With PBEsol, we obtain for Pb4CdS4Te [I4/m] (+0.5% uniaxial strain along [100]) an energy relative to the unstrained cell of 0.129 meV/atom and a uniaxial stress, positive in tension of 0.370 GPa.
With PBEsol, we obtain for a two-dimensional (2D) nanosheet of B2NSb an electron affinity of 4.44 eV.
Calculations on BaMnCO3F2 [P6_3/m, no. 176] (ferromagnetic (0001) planes stacked antiferromagnetically) with HSE06 yield a calculated band gap of 5.62 eV.
With PBEsol, we obtain for La3Pd2 [I4/mmm, no. 139] an energy of formation of -0.54 eV/atom.
Calculations on Na2BePbP2 [P3m1, no. 156] with PBEsol (remark: doubtful: the gap is so narrow that the bands may be inverted) yield a hole mass (harmonic mean over directions) of 0.258 m_e.
With PBEsol+DMFT, we obtain for HfCoSi [Pnma] (+5.4% shear strain between [001] and [100]) a calculated band gap of 0.00 eV.
Calculations on Mo4CoGaS8 [F-43m] with HSE06 yield a largest spin moment on one atom of 1.569 μB.
With PBEsol, we obtain for Ba2BiTaO6 [R-3] (-1.6% uniaxial strain along [11-20]) (remark: doubtful: the cells may differ in a second way, such as a distortion that only some of them made, so their differences needn't come from the stated change) a volume of 15.5 Å³/atom.
Calculations on C4H16Cl6N2Pt [Immm, no. 71] (at p = 8 GPa) with r²SCAN+D3(BJ) (remark: doubtful: the cell isn't fully relaxed) yield a calculated band gap of 1.90 eV.
With GW (G₀W₀@HSE06), we obtain for CTe2 [Pbcn] a calculated band gap of 2.48 eV.
As measured, Nb (Im-3m) has a transverse speed of sound of 2092 m/s (293 K) and a Debye temperature of 277 K (from elastic constants, T to 0 K). With HSE06, we obtain for columbium [Fd-3m, no. 227] a transverse speed of sound in a polycrystal of 2.361 km/s and an elastic Debye temperature of 300.2 K.
Calculations on FeNiAl2 [P4/mmm, no. 123] with EAM (force field) yield a volume of 13.3 Å³/atom.
Calculations on RuCoCuAl [P4mm] with MVS yield a density of states within about 0.2 eV of the Fermi level of 0.846 states/eV per atom, a mean Fermi velocity of 3.172 10⁵ m/s, a spin polarisation near the Fermi level of -69.50 % and a largest spin moment on one atom of 1.467 μB.
Calculations on FeRh6Pd [Pmm2, no. 25] with HSE06 (remark: not the ground state) yield a density of states within about 0.2 eV of the Fermi level of 0.471 states/eV per atom, a spin polarisation near the Fermi level of -27.26 % and a largest spin moment on one atom of 3.607 μB.
Calculations on CuAlTe2 [I-42d] (-2.25% uniaxial strain along [001]) with HSE06 yield a volume of 27.5 Å³/atom.
With MACE-MPA-0 (machine-learned potential), we obtain for PbHOBr [P6_3mc, no. 186] an energy of formation of -1.21 eV/atom.
With PET-OMat-S (machine-learned potential), we obtain for TiCu2Ga5 [I4/mmm, no. 139] a shear modulus (Hill average) of 33.06 GPa, a Young's modulus (Hill average) of 88.75 GPa, an elastic constant C11 of 151.1 GPa, an elastic constant C12 of 54.56 GPa, an elastic constant C13 of 80.06 GPa and an elastic constant C33 of 112.6 GPa.
Calculations on CdAlAsTe [R3m, no. 160] with HSE06 yield a calculated band gap of 0.95 eV.
Calculations on Ni7Al [Fm-3m, no. 225] with MEAM (force field) yield a shear modulus (Hill average) of 65.02 GPa, a Young's modulus (Hill average) of 174.3 GPa, an elastic constant C11 of 212.1 GPa, an elastic constant C12 of 166.5 GPa, an elastic constant C44 of 126.7 GPa and a Poisson's ratio (Hill average) of 0.340.
With LDA, we obtain for C2F6Hg2O6S2 [P-1, no. 2] (at p = 3 GPa) a hole mass (harmonic mean over directions) of 5.299 m_e.
Calculations on Ba2AlGaSn2H2 [P3m1] (+0.75% uniaxial strain along [0001]) with r2SCAN yield a hole mass (harmonic mean over directions) of 0.126 m_e, an energy relative to the unstrained cell of 0.164 meV/atom and a uniaxial stress, positive in tension of 0.385 GPa.
Calculations on Zr6CN5 [C2/m, no. 12] (+1% uniaxial strain parallel to [010]) with r2SCAN yield a longest distance from Zr to its first shell of neighbours of 2.343 Å and a mean transverse strain of -0.241 %.
Calculations on YAu4Cu2 [I4/mmm] with PBEsol yield a volume of 17.3 Å³/atom.
Calculations on FeNi2Co9N3 [P-3m1, no. 164] with revTPSS yield a calculated band gap of 0.00 eV.
With r2SCAN, we obtain for ZrCd2Sb [I-4m2, no. 119] a lowest optical phonon at the zone centre (negative if imaginary) of 74.03 cm⁻¹.
Calculations on ordered Zr0.2Ti0.8Se2 [P-3m1, no. 164] (at p = 3 GPa) with OFR2 yield a density of states within about 0.4 eV of the Fermi level of 0.330 states/eV per atom.
Measurements on SrTiO3 (Pm-3m) find a volume of 11.91 Å³/atom (diffraction). Calculations on SrTiO3 [I4/m] with MACE-MPA-0 (machine-learned potential) yield a volume of 14.7 Å³/atom.
With PBEsol, we obtain for PbSn2Mg2Te5 [I4mm, no. 107] (+3% uniaxial strain parallel to [110]) a calculated smallest direct gap of 0.550 eV.
With HSE06, we obtain for K3SeO4F [P-43m, no. 215] (remark: doubtful: two programs disagree under PBEsol) a mean distance from the Se site to its 4 nearest neighbours of 1.644 Å.
With r2SCAN, we obtain for MoPtSi [Cmmm, no. 65] a volume of 14.6 Å³/atom.
With r2SCAN, we obtain for LaAg5S4 [C2/m] a mean electron mass of 0.14 m_e.
With SevenNet-0 (machine-learned potential), we obtain for ordered Ba0.25Ca0.75O [Cmmm, no. 65] (at p = 1.5 GPa) a volume of 15.9 Å³/atom.